DFT results

Formula & Symmetry & Case & Theory & Theoretical band gap [eV] & lab value \\
\hline
Ruddlesden–Popper Sr3Ti2O7 & I4/mmm & - & HSE06 & 3.5 & band gap = 3.2 eV (layered perovskite) \\
Pt$_{2}$KP$_{2}$ & I4/mmm, tetragonal & - & r2SCAN & 0.0 & - \\
TlAuI$_{2}$Br$_{2}$ & C2/c, monoclinic & - & HSE06 & 1.0 & - \\
Au$_{2}$RhSc & P4/mmm, tetragonal & -1.5% uniaxial strain along [110] & HSE06 & 0.0 & - \\
hexagonal diamond Si & P63/mmc & - & HSE06 & 1.0 & band gap = 1.2 eV (4-layer polytype, optical transmission) \\
ordered Cs$_{0.5}$Rb$_{0.5}$NaSe$_{0.5}$Te$_{0.5}$ & P4mm, tetragonal & - & PBEsol & 2.0 & - \\
Pb4SeTe3 & Cmmm & - & r2SCAN & 0.8 & - \\
YBC & P$\bar{6}$m2, hexagonal & - & HSE06 & 0.0 & - \\
MgTiO3 & Cmcm & on the lattice of MgGeO3 & r2SCAN & 2.3 & unstrained MgTiO3 (geikielite, R-3): band gap = 3.7 eV \\
IrSc$_{2}$Mg & Fm$\bar{3}$m, cubic & - & optPBE-vdW & 0.0 & - \\
CuAg$_{2}$Pt$_{3}$ & P$\bar{3}$m1, trigonal & +2% uniaxial strain along [11-20] & r2SCAN & 0.0 & - \\
cubic double perovskite BiLuBa$_{2}$O$_{6}$ & - & - & LDA & 1.8 & - \\
cubic BAs & F-43m & -0.8% uniaxial strain along [110] & HSE06 & 1.8 & unstrained BAs (cubic (zinc blende), F-43m): band gap = 1.82 eV (single crystal, 300 K, UV-visible absorption) \\
half-Heusler IrNbGe & - & - & WC & 0.6 & - \\
N3SO2F & Cc & - & MGGAC & 5.3 & - \\
Sc3Se2S2 & C2/m & +3% biaxial strain in the (001) plane, other dimensions held & HISS+SOC & 0.0 & - \\
CuAu-ordered Ga$_{0.5}$Al$_{0.5}$N & P$\bar{4}$m2, tetragonal & at 10 GPa & HSE06 & 4.6 & - \\
Ba2LaSbO6 & Fm-3m & on the lattice of Ba2YSbO6 & HSE06 & 6.1 & - \\
TaIrSi & F-43m & -2.25% biaxial strain in the (001) plane & WC & 0.6 & - \\
orthorhombic SiS2 & Ibam & +1.5% uniaxial strain along [100] & HSE06+D3 & 4.1 & - \\
Pt$_{3}$Nb & P6$_{3}$/mmc, hexagonal & - & PBEsol+DMFT & 0.0 & - \\
AgNi$_{2}$Cr & P4/mmm, tetragonal & at 10 GPa & BLYP & 0.0 & - \\
Nb$_{2}$W & P$\bar{1}$, triclinic & - & HISS & 0.0 & - \\
Al$_{6}$CuAg & Cmmm, orthorhombic & - & WC & 0.0 & - \\
ScLaCS & R3m, rhombohedral & - & HSE12s & 0.8 & - \\
L10 FeNi & - & -1.5% uniaxial strain along [100] & PBEsol+DMFT & 0.0 & - \\
ordered TiPtNiIn$_{0.5}$Al$_{0.5}$ & P$\bar{4}$m2, tetragonal & at 6 GPa & vdW-DF3-opt2 & 0.0 & - \\
Zn$_{2}$Cd$_{2}$Mg$_{2}$SeS$_{5}$ & P1, triclinic & - & HSE06 & 3.0 & - \\
ordered LaZnGe$_{0.5}$Sn$_{0.5}$ & Amm2, orthorhombic & - & HSE12s & 0.0 & - \\
VSr$_{3}$PO$_{8}$ & R3m, rhombohedral & - & HSE06 & 5.6 & - \\
PtZrSSe$_{3}$ & P3m1, trigonal & - & r2SCAN+SOC & 0.3 & - \\
K3Bi3Te2SSe3 & Cm & - & HSE06 & 1.7 & - \\